compound  symmetry  case  method  result  experiment
Mn2Co3Al  Cmmm  +0.5% uniaxial strain parallel to [001]  PBEsol+DMFT  largest persistent d-electron local moment in the paramagnet 3.150 μ_B; maximum short-time (τ = 0) d-shell moment 3.396 μ_B  -
Ca2Bi2O7  C2/m  -  SevenNet-0 (machine-learned potential)  Voigt–Reuss–Hill shear modulus 16.52 GPa; polycrystalline Young's modulus (Hill) 45.56 GPa; VRH Poisson's ratio 0.379; longitudinal wave velocity of the polycrystalline aggregate 4.101 km/s; transverse wave speed c_T in a polycrystalline solid 1.811 km/s; θ_D from the mean sound velocity 231.0 K  -
Na3Ag3Bi2  R-3m  -  r²SCAN  computed lowest direct band-gap energy E_dir 0.651 eV  -
B2PAs  P3m1  biaxially strained by -2.4% in the (0001) plane  GGA-PBEsol  relative change in the (0001) interplanar spacing 0.372 %  -
Cd2SiO4  I4/mmm  -  r²SCAN  incompressibility 203 GPa  Cd2SiO4 (Fddd): bulk modulus = 119.5 GPa (by diffraction, on a single crystal)
Co8Fe4AlSi3  Pm-3m  biaxially strained by -1.5% in the (001) plane  r²SCAN  density of states N(E) averaged over approximately E_F ± 0.4 eV 0.280 states/eV per atom; near-E_F spin polarization 11.00 %; largest atomic spin magnetic moment 3.043 μ_B  -
Ti2PtSe6  C2/m  -  HSE06+D3(BJ)  E_f -0.95 eV atom⁻¹  -
Cu2HgSiS4  I-42m  -  r2SCAN+D3(BJ)  electron band mass 0.19 mₑ  -
NbPt  R-3m  -  RPA@r2SCAN  E_f -0.36 eV atom⁻¹  -
Ag3VF7  Cm  -  optB88-vdW  largest atomic spin magnetic moment 0.962 μ_B  -
C4H6N4O3Se2  P-1  biaxially strained by -1.6% in the (100) plane  HISS  computed lowest direct band-gap energy E_dir 4.651 eV  -
ScGaAl2P4  C2/m  -  OFR2  density of states N(E) averaged over approximately E_F ± 0.2 eV 0.280 states/eV per atom  -